First-principles data

RPBE//r²SCAN+rVV10 gives the reaction BCl3(g) → BCl2* + Cl* (dissociative adsorption) at two neighbouring atoms of a step's edge (bare Si and bare Si) on otherwise H-covered Si(001)-(2×1) with SB steps (nonrebonded) (4.73 nm² simulation cell) (remark: not checked against measurements) an E$_{ads}$ before reaction (negative = bound) of 0.34 eV and a product energy referenced to the separated reactants of -1.33 eV. As measured, In3Y (Pm-3m) has a = 4.593 Å. GGA-PBEsol gives AuCu3-type In$_3$Y a length of lattice vector a of 4.565 angstrom. transition-state theory on rev-vdW-DF2//r²SCAN+rVV10 gives the reaction MoCl5 → MoCl4* + Cl* at a full inhibitor layer of acetylacetone (enol) (bound by Hacac → C5H7O2* + ½ H2; 2.7 per nm²), less one molecule per cell, on bare Cu(111) (1.48 nm² cell, gas at 10 Pa) (remark: not checked against measurements; an unconfirmed saddle; with estimated vibrations) an Arrhenius E$_a$ of the reaction from the adsorbed state at 400 °C of 0.36 eV, a base-10 logarithm of the unimolecular rate constant from the adsorbed state in s⁻¹ at 400 °C of 10.5, a log k$_b$ (base 10, backward reaction, s⁻¹) at 400 °C of 10.4 and a log10 of forward reaction events per site per second at 400 °C, disregarding the reverse reaction of 4.1. r²SCAN+rVV10 predicts that the reaction O-H* + MoO2Cl2 → O-MoO2Cl* + HCl at a full inhibitor layer of butyltrihydroxysilane (bound by Si(nBu)(OH)3 + OH* → SiC4H11O3* + H2O; 3.6 per nm²), less one molecule per cell, on amorphous Al$_2$O$_3$ surface bearing 7.2 OH groups per nm² (1.11 nm² periodic slab model) (remark: an unconfirmed saddle; one patch of a glass that a learned potential made; the slab has a lower form) has a q$_{Bader}$ of the reacting O atom at the transition state of -1.57 e, a q$_{Bader}$ of the reacting H atom at the transition state of 0.63 e, a q$_{Bader}$ of the reacting Mo atom at the transition state of 2.60 e and a q$_{Bader}$ of the reacting Cl atom at the transition state of -0.74 e. scalar-relativistic r²SCAN predicts that an isolated neutral N–Re atom pair (lowest-lying state found, taken as positive with the positive pole at Re) has a dipole moment function μ(R) at R = 0.2 Å of -2.52 D, a dipole moment function μ(R) at R = 0.25 Å of -3.24 D, a dipole moment function μ(R) at R = 0.3 Å of -4.00 D, a dipole moment function μ(R) at R = 0.35 Å of -3.34 D, a dipole moment function μ(R) at R = 0.4 Å of -2.26 D and a dipole moment function μ(R) at R = 0.45 Å of -1.87 D. r²SCAN+rVV10 predicts that polar Pca2₁ Hf$_{0.5}$Zr$_{0.5}$O$_2$ containing La on 6.25% of cation sites together with compensating O-site vacancies on 1.56% of O sites ((001) thin film, in-plane biaxial strain 0%, one Hf$_{15}$Zr$_{15}$La$_2$O$_{63}$ quasirandom supercell, homogeneous ferroelectric switching along the Pbcm path in which O²⁻ penetrates the cation planes) (remark: not checked against measurements) has a switching barrier E$_b$ of 139.2 meV per formula unit, a reaction energy of polarization switching, E$_{final}$ − E$_{initial}$, without dopant rearrangement of 5.5 meV per formula unit and a P$_s$ = ΔP/2 along the c axis of 65.6 μC/cm². CCSD(T)//PBE0-D3(BJ) gives the gas-phase reaction [YF3]2 → 2 YF3 (remark: not checked against measurements) a 298 K dissociation enthalpy of 265.0 kJ mol⁻¹. harmonic transition-state theory on rev-vdW-DF2 predicts that the surface reaction SiH$_2$CH$_3$_ads → CH$_3$_ads + SiH$_2$_ads over Ru(0001) (remark: this method missed its lab check on barriers; the barrier may be far too high, as the path may not begin at the reactant's lowest pose) has a log10 of the reverse rate coefficient in s⁻¹ per surface site at 300 °C, for unit coverages of the reacting species of 6.4. DD-RSH-CAM predicts that a substitutional tin impurity at the selenium site (Sn$_{Se}$) in 2H-MoSe$_2$ (P6$_3$/mmc, #194) has a (0/-1) CTL above the VBM of 0.63 eV, a (0/-1) CTL below the CBM of 0.76 eV, a (-1/-2) CTL above the VBM of 0.98 eV and a (-1/-2) CTL below the CBM of 0.41 eV. DD-PBE0 gives amorphous indium zinc oxide (1:1 In:Zn) with one O replaced by F (O site with initial bond lengths O–Zn 1.93, 1.95, 2.18 Å and O–In 2.05 Å, Fermi level at the CBM, chemical potentials from ½F$_2$ and ½O$_2$) (remark: a learned potential made the glass; not checked against measurements; one site in one model) an E$_{form}$, charge state +1 of -0.96 eV. ωB97M-V//r²SCAN+rVV10 predicts that hexafluoroacetylacetone (enol) adsorbed on bare Cu2O(111) (adsorbed without dissociation, 0.81/nm²) (remark: not checked against measurements; at best metastable, as a reacted form is lower in r2SCAN+rVV10) has a binding energy to the surface (negative if bound) of -1.46 eV. HSE gives a nitrogen-site vacancy (V$_{N}$) in wurtzite GaN (charge 0, spin 1/2, about Cs symmetry, nucleus: Ga with 4 N at 1.94 to 1.96 Å, 6.05 Å from the atom with the most spin, mean of 2 alike) a C$_Q$(⁶⁹Ga) of 3.21 MHz, an electric field gradient asymmetry parameter of 0.21, a Voronoi spin population of the atom of 0.005 electrons, a net s-electron spin within the atom's projector augmented-wave sphere of 0.002 electrons, a local p-channel spin population (PAW-sphere projection) of 0.003 electrons and an atomic d spin population ρ$_d$ (PAW sphere) of 0.001 electrons. DLPNO-CCSD(T)/CBS//B3LYP-D4 plus ωB97M-V/SMD solvation predicts that NH$_3$-mediated Si–O bond scission in the SiO$_2$ model cluster Si(OH)F$_2$-OSiH$_3$ in water (microsolvated by 3 extra waters, 1 mol/L etchant, associative route) (remark: this method missed its lab check) has a Gibbs free energy of association of the separated reactants into the reactant complex at 25 °C of 1.4 kJ mol⁻¹, an activation free energy from the separated reactants to the first transition state (Si–N bond formation) at 25 °C of 38.3 kJ mol⁻¹, a ΔG for forming the first intermediate, an adduct, from the separate reactants at 25 °C of 12.0 kJ mol⁻¹, a Gibbs energy at 25 °C of the second transition state, where the silicon–oxygen bond forms, referenced to infinitely separated reactants of 47.9 kJ mol⁻¹, a free energy of intermediate 2 (an adduct) with respect to the isolated reactants at 25 °C of 36.2 kJ mol⁻¹ and a TS3 Gibbs energy vs. free reactants (3 H transfers, 25 °C) of 74.6 kJ mol⁻¹. ωB97M-V//r²SCAN+rVV10 predicts that HfF4 adsorbed on Si0.5Ge0.5(100)-(2×1), with one H on each dimer atom (coverage 0.82 per nm², intact) (remark: not checked against measurements; one random arrangement of the alloy) has a binding energy to the surface (negative if bound) of -0.61 eV. GGA-PBEsol predicts that diffusion of the Al vacancy along the Σ5 (310)[001] symmetric tilt grain boundary in CsCl-type RuAl (remark: not checked against measurements) has a barrier height for diffusive migration along [001] of 0.26 eV and a barrier height for diffusive migration along [1$\bar{3}$0] of 2.40 eV. DD-PBE0 on HSE06 geometries predicts that a vacancy (V$_{Ge}$) in α-Ge (at the measured lattice, charge -2, spin 1, about C3v symmetry, nucleus: Ge with 4 Ge at 2.45 to 2.51 Å, 2.51 Å from the atom with the most spin, mean of 6 alike) (remark: the ground state is unsure; probably depends on the cell's size; sensitive to the k-mesh; rough, as it's sensitive to the k-mesh; the isotropic part lacks core polarization) has a ⁷³Ge isotropic HF parameter a of -6.30 MHz and a b(⁷³Ge) (hyperfine tensor with A∥ = a + 2b) of -1.31 MHz. HSE gives a substitutional zirconium impurity at the tantalum site (Zr$_{Ta}$) in orthorhombic Ta$_3$N$_5$ (Wyckoff position 4c, 6-fold coordinated by N, mean distance 2.08 Å, elemental reservoirs) (remark: a hybrid suits this metal reservoir poorly; not checked against measurements) a formation energy (E$_F$ = E$_g$/2) of -0.39 eV, a favored charge state for the Fermi level at the gap center of -1 e, a defect formation energy of the +3 charge state for E$_F$ at the valence band edge of -2.37 eV and a defect formation energy of the -1 charge state for E$_F$ at the valence band edge of 0.74 eV. rev-vdW-DF2 predicts that Mo((CH3)3CN)(N(CH3)2) adsorbed on Mo(111) (remark: this method missed its lab check) has a formation energy w.r.t. Mo(s) + CH$_4$(g) + NH$_3$(g) + H$_2$(g) of 1.46 eV. r²SCAN predicts that dissolved Ti in WN (Pm-3m) (rich limits set by the pure elements or spontaneous vacancies, ignoring other compounds) (remark: not checked against measurements; this route is in doubt) has a W-rich equilibrium activation enthalpy of interstitial diffusion, with its most stable site as the zero of energy of 6.30 eV and a N-rich equilibrium activation enthalpy of interstitial diffusion, with its most stable site as the zero of energy of 6.30 eV. ωB97M-V/C-PCM//B3LYP-D4 gives the aqueous cleavage of the Si-Si bond of SiH2(OH)-SiH2CH3 (a cluster model of carbon-doped silicon) by HF (microsolvated by 3 extra waters, 1 mol/L etchant, associative route) (remark: this method missed its lab check) a Gibbs free energy barrier at 25 °C (largest rise from the reactants or any preceding minimum) of 112.0 kJ mol⁻¹ and a log10 k (Eyring, per bond, k in s⁻¹, 25 °C, 1 M etchant) of -6.8. r²SCAN+rVV10 gives the band of the C-C stretch of CH3 bonded to C (mixed with the rock of CH3 bonded to C; the lower in wavenumber of 2 such; one mode per cell) at the reacting site after the step Hf(NEtMe)4 → Hf(NEtMe)3* + NEtMe* on bare β-Si3N4(0001) (1.5 nm² cell) (remark: the product may have lower forms) an average length of the stretching bonds of 1.527 angstrom, a Cartesian IFC between the bonded atoms in the bond direction of 17.4 eV/Å² and a relative contribution of the named vibration to the band of 23 %. binary-encounter-Bethe (BEB) theory on Hartree-Fock orbitals with an ωB97M-V threshold predicts that gaseous SiCl2(NCO) (name: dichloro(isocyanato)silicon) (remark: not checked against measurements) has a maximum total ionisation cross section by electron impact of 12.3 Å² and an E(σ$_{max}$) for electron-impact ionization of 78 eV. r²SCAN predicts that interstitial B at the Si-terminated CoSi$_2$(111)/Ru(0001) coincidence interface (interfacial solute density of one atom per 0.86 nm², 7:13 surface cells in coincidence at 5.2°, ruthenium layer strained by 2% and 2%) (remark: not checked against measurements; an idealized interface, with no sites tried inside the Ru; the conductor would break within itself first) has a bulk-to-free-surface segregation energy of an interstitial solute, bulk CoSi$_2$ to CoSi$_2$ fracture surface (negative ⇒ segregation favoured) of -1.98 eV. PBEsol + Boltzmann transport with electron-phonon scattering gives Hg$_2$Rh (P4/mmm, #123) (remark: the same calculation in r2SCAN missed its lab check on Hall coefficients for a constant mean free path; may not be converged) an ordinary low-field Hall coefficient R$_H$ for B ∥ a at 295 K (negative for electrons) of -0.019 ×10⁻¹⁰ m³/C, a 295 K low-field ordinary Hall coefficient (B along c, electrons negative, holes positive) of -0.412 ×10⁻¹⁰ m³/C, a direction-averaged ordinary low-field Hall coefficient R$_H$ at 295 K (negative for electrons) of -0.150 ×10⁻¹⁰ m³/C and a phonon-limited Hall mobility at 295 K from direction-averaged transport coefficients of 3.1 cm²/Vs.